{"compound": "Ge5Te6", "space_group": "R-3m, rhombohedral", "method": "rSCAN", "DOS near E_F (about ±0.4 eV) [states/eV per atom]": 0.457}
{"compound": "SnTaPt2Se8", "space_group": "P2/m, monoclinic", "method": "PBEsol", "remark": "doubtful: it includes the strain energy of another functional's geometry", "enthalpy of formation [eV atom⁻¹]": -0.40}
{"compound": "SrCa4MgO6", "space_group": "C2/m", "method": "PBEsol", "mean atomic volume [Å³/atom]": 13.5}
{"compound": "CeSn", "space_group": "I41/amd", "method": "PBEsol", "enthalpy of formation [eV atom⁻¹]": -0.57}
{"compound": "InTaO4 (indium tantalate)", "space_group": "Cmcm, orthorhombic", "method": "TPSS", "mean atomic volume [Å³/atom]": 15.3, "experiment": "InTaO4 (P2/c): volume 11.98 Å³/atom (diffraction)"}
{"compound": "BaCa3Zn2N2As2", "space_group": "Pm, monoclinic", "method": "PBEsol", "m_h* (harmonic average over directions) [m₀]": 0.208, "median ħω of optical transitions [eV]": 3.495}
{"compound": "Ti3Co3NiPtAl2", "space_group": "Cm, monoclinic", "system": "-1.2% uniaxial deformation along [010]", "method": "r²SCAN", "total magnetic moment per atom [μB per atom]": 0.38}
{"compound": "LaIrH6", "space_group": "R-3m", "method": "PBEsol", "calculated bandgap [eV]": 2.35}